Sr2Pd4Zn3Al (P-4m2) was studied in DFT-r2SCAN, where its volume per atom equals 19.7 Å^3/atom. Within DFT-r2SCAN, Mo3Fe8Ru (P3m1) is found to have a volume per atom of 12.9 Å^3/atom. Within r2SCAN+rVV10, RbAgCeBr6 (P-31c) is found to have a volume per atom of 37.2 Å^3/atom. Within DFT-r2SCAN, ScCoGa3 (Pm-3m) is found to have a volume per atom of 15.0 Å^3/atom. MgNiO3 (Pnma) was studied in r2SCAN+U, where its volume per atom equals 8.8 Å^3/atom. Within DFT-r2SCAN, ScTiAl2 (P4/mmm) is found to have a volume per atom of 17.6 Å^3/atom. Within DFT-r2SCAN, Zr4IrGa (P4/mcc) is found to have a volume per atom of 20.5 Å^3/atom. Within DFT-r2SCAN, Sc3TiP4 (Cmmm) is found to have a volume per atom of 17.8 Å^3/atom. Within DFT-r2SCAN, NbAl2 (Cmcm) is found to have a volume per atom of 16.3 Å^3/atom. Within DFT-r2SCAN, α-Na2PtO3 (C2/c) is found to have a volume per atom of 11.2 Å^3/atom. Experiment gives it a volume of 11.23 Å³/atom (diffraction). Sc2Ta3C4 (C2/m) was studied in DFT-r2SCAN, where its volume per atom equals 12.8 Å^3/atom. Within DFT-r2SCAN, YAuZnIn (F-43m) is found to have a volume per atom of 20.4 Å^3/atom. Within DFT-r2SCAN, Hf5ZrN6 (C2/m) is found to have a volume per atom of 11.7 Å^3/atom. Y2Sc2C (P-3m1) was studied in DFT-r2SCAN, where its volume per atom equals 23.7 Å^3/atom. Within r2SCAN+rVV10, Cs6H5F (C2/m) is found to have a volume per atom of 30.0 Å^3/atom. Pt4ZnSi3 (Pm) was studied in DFT-r2SCAN, where its volume per atom equals 15.1 Å^3/atom. C24H42Br2N2S2Si2 (P-1) was studied in r2SCAN+rVV10, where its volume per atom equals 9.5 Å^3/atom. Within DFT-r2SCAN, Mg5ZnGa2 (P6_3/mmc) is found to have a volume per atom of 20.3 Å^3/atom. Within DFT-r2SCAN, Sc4N3F2 (C2/m) is found to have a volume per atom of 12.6 Å^3/atom. Within DFT-r2SCAN, Ba4Sr2Ca3 (C2/m) is found to have a volume per atom of 56.0 Å^3/atom. Within DFT-r2SCAN, La2Mg4RhAu (Amm2) is found to have a volume per atom of 24.0 Å^3/atom. LiMn2Cr3O8 (R3m) was studied in r2SCAN+U, where its volume per atom equals 10.4 Å^3/atom. Na2SrSnS4 (R3c) was studied in DFT-r2SCAN, where its volume per atom equals 24.6 Å^3/atom. In the lab, it shows a volume of 24.32 Å³/atom (296 K, diffraction). Within r2SCAN+rVV10, C8H20Br2N2 (P2_1/c) is found to have a volume per atom of 8.5 Å^3/atom.